Simulation summary

Within DD-RSH-CAM, SbF3 (space group Ama2) (at 0.5 GPa) is found to have a calculated minimum direct band gap of 8.025 eV. Within PBE0, CsKRb2Mg4P4 (space group I4mm) ((100) plane strained biaxially by +1%) is found to have a calculated minimum direct band gap of 2.864 eV. CsAgPo (space group P4/nmm) was studied in r2SCAN+SOC, where its calculated minimum direct band gap equals 0.237 eV. In3GaAl3As7 (space group R3m) (on the lattice of In3GaAl3Sb7) was studied in PBE0-1/3+SOC, where its calculated minimum direct band gap equals 0.479 eV. RbAu3Si (space group R3m) (+1% biaxial strain in the (11-20) plane) was studied in hybrid DFT (HSE06), where its calculated minimum direct band gap equals 0.308 eV, its total energy per atom referenced to zero strain equals 1.318 meV per atom and its average of the two in-plane principal stresses (tension taken as positive) equals 0.882 GPa. InAl3P2As2 (space group Cm) was studied in DFT (r2SCAN), where its calculated minimum direct band gap equals 2.189 eV. Ca3S2Se (space group P-3m1) (-3.6% biaxial strain in (10-10), no Poisson relaxation) was studied in DFT (r2SCAN), where its calculated minimum direct band gap equals 3.107 eV. HgSnF6 (mercury tin fluoride) (space group R-3) was studied in DD-r2SCANH, where its calculated minimum direct band gap equals 7.306 eV. La2PbTiO6 (space group R-3) was studied in PBEsol+U, where its calculated minimum direct band gap equals 2.317 eV. Zr2CN4 (space group P-3m1) was studied in hybrid DFT (HSE06), where its calculated minimum direct band gap equals 3.397 eV. Ga2Al3P4As (space group Imm2) (at 4 GPa) was studied in AM05, where its calculated minimum direct band gap equals 1.438 eV. anatase HfO2 (under uniaxial strain of -1% in the [001] direction) was studied in GLLB-SC, where its calculated minimum direct band gap equals 7.780 eV. Experimentally, unstrained HfO2 (monoclinic, P21/c) has a smallest direct gap of 5.61 eV (powder, 300 K, diffuse reflectance).